Computed values

Mn5CuGe2 in Amm2 (-3% uniaxial deformation along [010]) was studied in HSE06 hybrid DFT, where its DOS within ~0.2 eV of E_F equals 0.372 states/eV per atom, its spin polarisation in the vicinity of the Fermi level equals -40.17 % and its highest spin magnetic moment among all atomic sites equals 4.028 μ_B.

Ca2Ni4AgP3 in P-4m2 was studied in r2SCAN meta-GGA (remark: doubtful), where its DOS within ~0.2 eV of E_F equals 0.486 states/eV per atom.

Mg2Ta2Sc in I4/mmm was studied in optPBE-vdW, where its DOS within ~0.2 eV of E_F equals 0.751 states/eV per atom.

Sc2InTe in R3m was studied in HSE06 hybrid DFT, where its DOS within ~0.2 eV of E_F equals 0.557 states/eV per atom and its Fermi velocity averaged over the Fermi surface equals 3.569 10⁵ m/s.

YPd4Cu2Si in R-3m (biaxially strained by +0.75% in the (0001) plane) was studied in r²SCAN+D3(BJ)-ATM+SOC, where its DOS within ~0.2 eV of E_F equals 0.444 states/eV per atom, its strain energy equals 1.195 meV atom⁻¹ and its mean in-plane normal stress in the tension-positive convention equals 1.694 GPa.

Within r2SCAN meta-GGA, Zr2Rh in I4/mmm is found to have a DOS within ~0.2 eV of E_F of 0.738 states/eV per atom and a Fermi velocity averaged over the Fermi surface of 3.637 10⁵ m/s.

VSnNbS6 in Cm was studied in r²SCAN+D3(BJ), where its DOS within ~0.2 eV of E_F equals 0.176 states/eV per atom, its spin polarisation in the vicinity of the Fermi level equals 88.92 % and its highest spin magnetic moment among all atomic sites equals 1.592 μ_B.

RhCo6Pt in P4/mmm (-4.5% biaxial strain in the (100) plane) was studied in r²SCAN-L, where its DOS within ~0.2 eV of E_F equals 1.045 states/eV per atom, its spin polarisation in the vicinity of the Fermi level equals -62.29 % and its highest spin magnetic moment among all atomic sites equals 1.792 μ_B.

L10 NiFe in P4/mmm was studied in DFT (PBEsol), where its DOS within ~0.2 eV of E_F equals 0.640 states/eV per atom, its Fermi velocity averaged over the Fermi surface equals 4.601 10⁵ m/s, its spin polarisation in the vicinity of the Fermi level equals -26.61 %, its highest spin magnetic moment among all atomic sites equals 2.552 μ_B and its relative energy vs. the P42/mmc polymorph equals -18.28 meV atom⁻¹. When NiFe (alloy, Fm-3m) is measured, the ordered moment is 2.6 μB (for Fe, neutron diffuse scattering).

Within DFT (PBEsol), Mn2RuAuSb2 in P-4m2 (+3% uniaxial strain along [110], other dimensions held) is found to have a DOS within ~0.2 eV of E_F of 0.550 states/eV per atom, a spin polarisation in the vicinity of the Fermi level of 43.55 %, a highest spin magnetic moment among all atomic sites of 3.651 μ_B, a strain energy of 7.128 meV atom⁻¹ and a stress along the uniaxial loading direction (positive for tension) of 3.890 GPa.

Li3AuZn in C2/c was studied in r2SCAN meta-GGA, where its DOS within ~0.2 eV of E_F equals 0.295 states/eV per atom.

Sc2ZrNiCu2Al3 in Amm2 (biaxially strained by +1.5% in the (100) plane) was studied in DFT (PBEsol), where its DOS within ~0.2 eV of E_F equals 0.531 states/eV per atom and its mean in-plane normal stress in the tension-positive convention equals 1.260 GPa.